* Ag4CuPdIn2 in Pmm2: SevenNet-0 (machine-learned potential) (remark: without LO-TO splitting) highest phonon wavenumber at q = 0 (without LO–TO splitting) 156 1/cm
* RuAl2 in I4/mmm, at 15 GPa: GGA-PBE (remark: without LO-TO splitting) highest phonon wavenumber at q = 0 (without LO–TO splitting) 481 1/cm
* Li2IrGa in F-43m: GGA-PBEsol (remark: without LO-TO splitting) highest phonon wavenumber at q = 0 (without LO–TO splitting) 447 1/cm
* Fe2RuNiB2 in Fmm2: PET-OMat-S (machine-learned potential) (remark: without LO-TO splitting) highest phonon wavenumber at q = 0 (without LO–TO splitting) 509 1/cm
* ordered Al1.5Ga0.5O3 in Cm, (010) plane strained biaxially by +4.5%, remaining dimensions unchanged: GGA-PBE (remark: without LO-TO splitting) highest phonon wavenumber at q = 0 (without LO–TO splitting) 717 1/cm
* PbCd2Se3 in P-3m1: GGA-PBE (remark: without LO-TO splitting) highest phonon wavenumber at q = 0 (without LO–TO splitting) 152 1/cm
* ordered In0.625Ga0.125Al0.25As0.75Sb0.25 in Pm: PET-MAD-S 1.6 (machine-learned potential) (remark: without LO-TO splitting) highest phonon wavenumber at q = 0 (without LO–TO splitting) 361 1/cm
* B8 BaO: GGA-PBEsol (remark: without LO-TO splitting) highest phonon wavenumber at q = 0 (without LO–TO splitting) 427 1/cm; vs experiment: BaO (Fm-3m): highest zone-centre phonon 146 cm⁻¹ (infrared TO mode)